Simulation summary

formula  space group  case  functional  remark  result  lab value
C3HfVW  P3m1, trigonal  -  PET-OMAD-S (machine-learned potential)  -  polycrystalline shear modulus in the Voigt-Reuss-Hill approximation 177.5 GPa; E_VRH 442.1 GPa; single-crystal elastic constant C11 516.0 GPa; single-crystal elastic constant C12 163.3 GPa; single-crystal elastic constant C13 192.1 GPa; single-crystal elastic constant C33 478.3 GPa  -
monteponite (CdO)  -  (110) surface, film 5.0 angstroms in thickness  DFT (r2SCAN)  -  DOS near EF (about ±0.2 eV) 0.271 states/eV per atom  -
S3SeZn4  P3m1, trigonal  -  PBEsol+D3  -  calculated largest gap near EF 1.559 eV; calculated energy gap between occupied and unoccupied states 1.559 eV  -
orthorhombic MnCoSi  Pnma  -  DFT (PBEsol)  -  volume 11.5 Å^3/atom  volume = 12.34 Å³/atom (diffraction)
O5Ti3  -  (001)-oriented film, ~10 Å thick, outermost Ti replaced by V  DFT (PBEsol)  -  DOS near EF (about ±0.2 eV) 0.484 states/eV per atom; electron spin polarization in an energy window around EF 8.11 %  -
Ti2NbN3  I4/mmm  (001) surface, 19.4 Å film  DFT (PBE)  -  vacuum work function 3.23 eV  -
6H-CSi  P6_3mc, hexagonal  substitutional aluminum on the silicon site (site 3 of 3), 1-in-24 replacement  RPBE  doubtful: it includes the strain energy of another functional's geometry  substitution energy 1.54 eV  -
fcc Ni  -  (111) surface, film 18.0 angstroms in thickness  DFT (PBE)  -  DOS near EF (about ±0.2 eV) 1.664 states/eV per atom; electron spin polarization in an energy window around EF -80.09 %; highest spin moment of any atom 0.721 μB  -
Bi  -  (11-20)-oriented film, ~9 Å thick, outermost Bi replaced by Sn  DFT (PBEsol)  -  DOS near EF (about ±0.2 eV) 0.543 states/eV per atom  -
PdSi2Ti  P2_1/m, monoclinic  (010) surface, film 3.5 angstroms in thickness  PW91  -  DOS near EF (about ±0.2 eV) 0.763 states/eV per atom  -
NbW  Cmmm, orthorhombic  (010) surface, film 6.7 angstroms in thickness  WC  -  DOS near EF (about ±0.2 eV) 0.972 states/eV per atom  -
Mo3S5Se  Cm, monoclinic  2D sheet, thickness of 2 layers  vdW-DF-cx  doubtful  ionization potential (IP) 5.18 eV  -
S3Sb2  C2/m, monoclinic  substitutional lead on the antimony site (3-fold site), 1-in-12 replacement  r2SCAN+D3(BJ)  -  unit-cell edge length a 14.69 angstrom; b-axis length 3.812 angstrom; lattice parameter c 8.988 angstrom; mean dopant-site bond length (CN = 3) 2.751 angstrom; volume change per atom -0.990 %  -
HfNiSi2  Pmn2_1, orthorhombic  (100) surface, film 3.8 angstroms in thickness  DFT (r2SCAN)  doubtful: it includes the strain energy of another functional's geometry  surface energy σ 1.56 J m⁻²  -
Co5Ge2Ru2Si2  P3m1, trigonal  -  MACE-MPA-0 (machine-learned potential)  -  formation enthalpy -0.18 eV atom⁻¹  -
Hf3S10Zr2  C2/m, monoclinic  2D sheet, thickness of 2 layers  DFT (LDA)  -  ionization potential (IP) 6.54 eV  -
O3-NaO2Ti  -  substitutional zirconium on the titanium site, 1-in-7 replacement  DFT (PBE)  doubtful  electron spin polarization in an energy window around EF -1.08 %; net spin magnetic moment per cell 4.942 μB; highest spin moment of any atom 0.668 μB  -
CoAg  P-6m2  -  EAM (force field)  -  volume 14.3 Å^3/atom  -
GeMn3  P6_3/mmc, hexagonal  -  DFT (PBEsol)  -  formation enthalpy -0.10 eV atom⁻¹  -
CrN4Ti2Zr  P1, triclinic  substitutional ruthenium on the titanium site (site 2 of 2), 1-in-8 replacement  DFT (PBEsol)  -  unit-cell edge length a 3.055 angstrom; b-axis length 5.096 angstrom; lattice parameter c 5.315 angstrom; mean dopant-site bond length (CN = 6) 2.141 angstrom; volume change per atom 0.024 %  -
KNa3  Fm-3m  -  DFT (PBEsol)  -  density ρ 1.037 g/cm³; mean nearest-neighbour (NN) spacing 3.830 angstrom; unit-cell edge length a 8.846 angstrom; average distance from K to its 8 nearest neighbors 3.830 angstrom; average distance from Na to its 8 nearest neighbors 3.830 angstrom  -
AlGaNP  I2_12_12_1, orthorhombic  -  DFT (PBE)  -  average distance from N to its 4 nearest neighbors 1.985 angstrom  -
GeBi2Te4  R3m  sheet, 2 layers  r2SCAN+rVV10  doubtful  electron affinity 5.33 eV  -
beta-MnO2  P42/mnm  (001) surface, 7.1 Å film  DFT (PBEsol)  not the ground state  mean nearest-neighbour (NN) spacing 1.795 angstrom; z_max − z_min of the slab's atomic positions 5.699 angstrom; minimum atomic pair distance r_min 1.750 angstrom  -
AlGaIn2Sb4  P-4m2, tetragonal  substitutional silicon on the gallium site, 1-in-4 replacement  PET-OMAD-S (machine-learned potential)  -  substitution energy 0.78 eV  -
HfSSe  P2/m, monoclinic  -  DFT (LDA)  doubtful: it includes the strain energy of another functional's geometry  alloy formation enthalpy from the P-3m1 parent compounds HfS2 and HfSe2 2.767 meV per atom  -
Al3GaIn2N6  P3m1, trigonal  substitutional cadmium on the gallium site, 1-in-4 replacement  PBEsol+D3(BJ)  doubtful: it includes the strain energy of another functional's geometry  substitution energy 3.47 eV  -
AsGaInP  P3m1, trigonal  (11-20) surface, film 8.3 angstroms in thickness  DFT (PBE)  -  electron affinity 3.89 eV  -
Li3Mg  Fm-3m, cubic  -  MEAM (force field)  -  bulk elastic modulus 16 GPa  -
NbWS4  -  V substituting for Nb in a sheet, 1 in 6  DFT (PBEsol)  -  unit-cell edge length a 3.219 angstrom; b-axis length 5.591 angstrom; thickness t measured between outermost atomic centres 3.132 angstrom; mean dopant-site bond length (CN = 6) 2.351 angstrom; per-atom area change ΔA/A0 -0.923 %  -
MnP-type NiSi  Pnma, orthorhombic  (001) surface, film 5.6 angstroms in thickness  AM05  -  vacuum work function 4.12 eV  NiSi (Pnma): work function = 4.82 eV
AsSi  -  2D sheet  DFT (r2SCAN)  -  mean nearest-neighbour (NN) spacing 2.357 angstrom; thickness t measured between outermost atomic centres 4.795 angstrom; unit-cell edge length a 3.672 angstrom; b-axis length 21.20 angstrom; average distance from Si to its 4 nearest neighbors 2.373 angstrom  -